DFT results

Task: estimate the PBE result for Be1 S2 Zn1 (space group P-4m2) (-2.4% [001] uniaxial strain).
Answer: calculated bandgap energy 3.15 eV

Q: What does GW (G0W0 from PBE) give for B3 BeS?
A: The calculated bandgap energy is 4.38 eV.
When BeS (F-43m) is measured, the band gap is 5.5 eV.

Q: What does GW (G0W0 from PBE) give for N2 Si1 Zn1 (space group P3m1) (at p = 4.5 GPa)?
A: The calculated bandgap energy is 2.13 eV.

Task: estimate the optB88-vdW result for Ga3 Rh1 (space group Pm-3m) (with the lattice vectors of RhAl3).
Answer: calculated bandgap energy 0.00 eV

Q: What does HSE03 give for As1 Ga1 (-1.2% equibiaxial strain in (001))?
A: The calculated bandgap energy is 1.30 eV.
Experimentally, unstrained As1 Ga1 (F-43m) has a band gap of 1.42 eV (300 K, bulk).

Task: estimate the GW (G0W0 from PBE) result for Cl1 Na1.
Answer: calculated bandgap energy 8.13 eV
In experiments on it, the band gap is 8.8 eV (single crystal, approximate, from Wannier-Mott exciton series limit).

Task: estimate the LDA result for β-WB.
Answer: calculated bandgap energy 0.00 eV
Experiment gives it a band gap of 0 eV (β, orthorhombic Bf CrB-type, metallic, no gap).

Task: estimate the HSE06@PBE result for Ca2PBr (space group R-3m).
Answer: calculated bandgap energy 2.39 eV

Q: What does LDA give for Al1 In2 P2 Sb1 (space group I-4m2)?
A: The calculated bandgap energy is 0.29 eV.

Task: estimate the r2SCAN result for cubic BAs (space group F-43m).
Answer: calculated bandgap energy 1.38 eV
When it is measured, the band gap is 1.82 eV (cubic (zinc blende), single crystal, 300 K, UV-visible absorption).

Task: estimate the HSE06@PBE result for vacancy-ordered double perovskite Cs2PbCl6.
Answer: calculated bandgap energy 2.58 eV

Q: What does GW (G0W0 from PBEsol) give for rock-salt LiBr?
A: The calculated bandgap energy is 7.36 eV.
Experimentally, it has a band gap of 7.6 eV (rock salt, mostly low-temperature values).

Q: What does PBE+D4 give for rock-salt KCl (space group Fm-3m)?
A: The calculated bandgap energy is 5.14 eV.
Measurements on it find a band gap of 8.68 eV (from Wannier series limit, n=1 and 2 lines, optical exciton series).

Task: estimate the r2SCAN result for ordered InSb0.5As0.5 (space group P-4m2).
Answer: calculated bandgap energy 0.00 eV
In experiments on InSb0.5As0.5 (alloy, zinc blende, F-43m), the band gap is 0.11 eV (film, 5 K, magneto-infrared transmission).

Task: estimate the LDA result for rock-salt SrS (at p = 6 GPa).
Answer: calculated bandgap energy 1.93 eV
Experimentally, SrS (Fm-3m) at ambient pressure has a band gap of 4.1 eV (298 K).

Q: What does revPBE give for rock-salt BaSe (at p = 4 GPa)?
A: The calculated bandgap energy is 1.83 eV.
When BaSe (Fm-3m) at ambient pressure is measured, the band gap is 3.58 eV.

Task: estimate the PBE+SOC result for WC-type TaC (space group P-6m2).
Answer: calculated bandgap energy 0.00 eV

Q: What does PBE give for BeCdSSe (space group P3m1) (-3.6% biaxial strain in the (0001) plane)?
A: The calculated bandgap energy is 0.58 eV.

Q: What does GW (G0W0 from PBE) give for zinc-blende BP (space group F-43m)?
A: The calculated bandgap energy is 1.93 eV.
When it is measured, the band gap is 2.1 eV (indirect).

Task: estimate the revPBE result for S2 Sb1 Ta1 (space group P-6m2).
Answer: calculated bandgap energy 0.00 eV

Q: What does HSE06@PBE give for Mg1 O1?
A: The calculated bandgap energy is 6.52 eV.
When it is measured, the band gap is 7.8 eV.

Task: estimate the GW (G0W0 from PBEsol) result for PtS (space group P42/mmc) (-1.5% uniaxial strain along [001]).
Answer: calculated bandgap energy 1.28 eV
When unstrained PtS (tetragonal, B17, P42/mmc) is measured, the optical gap is 0.8 eV (polycrystal).

Task: estimate the PBEsol+D3(BJ) result for rock-salt SrO (space group Fm-3m) (+1% biaxial strain parallel to (111), zero out-of-plane strain).
Answer: calculated bandgap energy 3.19 eV
Experimentally, unstrained SrO (Fm-3m) has a band gap of 5.7 eV.

Task: estimate the r2SCAN result for 3C-SiC (space group F-43m).
Answer: calculated bandgap energy 1.75 eV
Measurements on SiC (F-43m) find a band gap of 2.39 eV (3C, 298 K).